Computed values

Formula	Case	Functional	Volume [Å³/atom]	experiment
β-LiPb	-3.6% [110] uniaxial strain	DFT (r2SCAN)	21.7	unstrained LiPb (Pm-3m): volume = 21.84 Å³/atom (diffraction)